According to AM05, ordered Si0.75Ge0.25O2 (C2) has a reciprocal of the direction-averaged inverse hole effective mass of 2.463 m_e.
At the PBEsol level, a sheet of GaTe shows a lattice constant a of 4.065 angstrom, a lattice constant b of 23.46 angstrom, a mean nearest-neighbor separation of 2.545 angstrom and a vertical distance between the top and bottom atoms of 5.455 angstrom.
According to PBE, rhombohedral perovskite MnLaO3 has an atomic volume of 12.2 A^3/atom. In experiments on MnLaO3 (R-3c), the volume is 11.60 Å³/atom (diffraction).
At the LDA level, Pb4SeS3 (P4/mmm) shows a calculated band gap of 0.17 eV.